| Crystal | Space group | Case | Functional | Result | experiment |
|---|---|---|---|---|---|
| karrooite (magnesium dititanate) | Cmcm | (110) face | r2SCAN+rVV10 | surface energy 1.04 J/m2 | - |
| Te$_{2}$Se | P3$_{1}$ | - | r2SCAN+rVV10 | volume per atom 32.0 A^3/atom | - |
| ZnP2 | P41212 | - | r2SCANh | total (electronic + ionic) dielectric constant 9.4 | ZnP2 (P21/c): static permittivity 9.1 (along a) |
| Mg$_{2}$Pd | P6$_{2}$22 | (10$\bar{1}$0) face | DFT-r2SCAN | surface energy 0.97 J/m2 | - |